formula & symmetry & system & functional & remark & result & expt. \\
\hline
Na3Ag3O2I2 & P-4m2 & - & MACE-MPA-0 (machine-learned potential) & - & volume 20.5 Å³ per atom & - \\
PtCuSn2 & P-3m1 & +1% biaxial strain in the (0001) plane & PET-OMat-S (machine-learned potential) & - & volume 20.4 Å³ per atom & - \\
BaTiO$_{3}$ & P6$_{3}$/mmc, #194 & - & PBE & - & density 5.148 g/cm³; mean distance to the nearest neighbour 2.167 Å; lattice constant a 5.841 Å; lattice constant c 5.092 Å; mean distance from the Ti site to its 6 nearest neighbours 1.977 Å & BaTiO3 (tetragonal, P4mm): density 6.016 g/cm³ (powder, X-ray density, XRD Rietveld) \\
Eu3NbB7 & Cmcm & - & PBE+U & - & largest spin moment on one atom 6.650 μB & - \\
BN & F$\bar{4}$3m, #216 & - & PBEsol & - & static permittivity 6.8 & static permittivity 7.1 (300 K, infrared reflectivity) \\
C11b TaNi$_{2}$ & - & - & rSCAN & - & theoretical band gap 0.00 eV & - \\
LuMg$_{3}$ & Pm$\bar{3}$m, #221 & - & revPBE & - & volume 25.0 Å³ per atom & - \\
Fe$_{3}$GaN & Pm$\bar{3}$m, #221 & - & PBEsol & - & density 8.351 g/cm³; mean distance to the nearest neighbour 1.994 Å; lattice constant a 3.683 Å; mean distance from the Ga site to its 12 nearest neighbours 2.604 Å & a = 3.797 Å (powder, X-ray diffraction) \\
ordered Si$_{0.5}$Ge$_{0.5}$ & Pm, #6 & uniaxial strain ∥ [001]: -1% & HSEsol & - & theoretical smallest direct gap 0.969 eV & - \\
ordered Sn$_{0.5}$Ge$_{0.5}$SSe & - & two-dimensional crystal, uniaxial strain of +2% parallel to the shortest primitive vector & WC & - & energy relative to the unstrained cell 2.828 meV/atom; uniaxial stress, positive in tension 1.245 N/m & - \\
ordered Cs$_{0.5}$Rb$_{0.5}$SnI$_{3}$ & P4/mmm, #123 & - & PET-OMat-S (machine-learned potential) & without LO-TO splitting & top optical phonon 110 cm⁻¹ & - \\
KTi2TaO6 & P4mm, tetragonal & at 5 gigapascals & HSE03 & not the ground state & theoretical band gap 0.00 eV & - \\
YSc$_{2}$N$_{3}$ & Immm, #71 & under 2 GPa pressure & r2SCAN & - & lowest optical phonon at the zone centre (negative if imaginary) 172.8 cm⁻¹ & - \\
ordered InGa$_{0.5}$Al$_{0.5}$O$_{3}$ & R3, #146 & - & PBE & - & elastic Debye temperature 525.0 K & - \\
Mn$_{2}$FePd$_{3}$ & Cmmm, #65 & - & LDA & - & density of states within about 0.2 eV of the Fermi level 1.095 states/eV per atom; spin polarisation near the Fermi level -20.33 %; largest spin moment on one atom 3.248 μB & - \\
PdNi$_{2}$ & C2/c, #15 & +0.8% (010) biaxial strain & PBEsol & - & longest distance from Ni to its first shell of neighbours 2.625 Å; strain normal to the (010) plane -0.666 % & - \\
zinc blende Sn$_{0.5}$Ge$_{0.5}$ & - & under 4.5 GPa pressure & GFN1-xTB (tight binding) & without LO-TO splitting & top optical phonon 253 cm⁻¹ & - \\
IrRhAl$_{2}$ & P4/mmm, #123 & +2% biaxial (001) strain at constant perpendicular cell length & revTPSS & - & density of states within about 0.2 eV of the Fermi level 0.295 states/eV per atom; mean Fermi velocity 4.274 10⁵ m/s; energy relative to the unstrained cell 16.55 meV/atom; mean in-plane stress, positive in tension 9.574 GPa & - \\
LiAuTe & Cmcm, #63 & - & PET-OMat-S (machine-learned potential) & doubtful & shear modulus (Hill average) 11.53 GPa; Young's modulus (Hill average) 31.57 GPa; Poisson's ratio (Hill average) 0.369; longitudinal speed of sound in a polycrystal 2.733 km/s; transverse speed of sound in a polycrystal 1.245 km/s; elastic Debye temperature 143.5 K & - \\
CoAg2Al3 & P3m1 & -2% uniaxial strain along [1-100] & MACE-MPA-0 (machine-learned potential) & - & volume 15.1 Å³ per atom & - \\
FeCoPdNi & Pmmm & -3% uniaxial strain along [100] & PBEsol & - & density of states within about 0.2 eV of the Fermi level 0.697 states/eV per atom; spin polarisation near the Fermi level -58.33 %; largest spin moment on one atom 2.831 μB; energy relative to the unstrained cell 4.287 meV/atom; uniaxial stress, positive in tension -3.933 GPa & - \\
rutile TiO$_{2}$ & P4$_{2}$/mnm, #136 & - & LDA & - & volume 10.1 Å³ per atom & volume 10.41 Å³/atom (diffraction) \\
Ta$_{3}$C$_{2}$Si & P6$_{3}$/mmc, #194 & - & PBEsol & - & elastic constant C33 351.8 GPa; elastic constant C44 196.2 GPa; Poisson's ratio (Hill average) 0.307; longitudinal speed of sound in a polycrystal 5.669 km/s; transverse speed of sound in a polycrystal 2.993 km/s; elastic Debye temperature 427.8 K & - \\
InAlSb2 & P3m1 & +3.6% shear strain between [11-20] and [0001] & PBEsol & - & mean distance to the nearest neighbour 2.707 Å; shortest distance from Al to its first shell of neighbours 2.675 Å; longest distance from Al to its first shell of neighbours 2.720 Å & - \\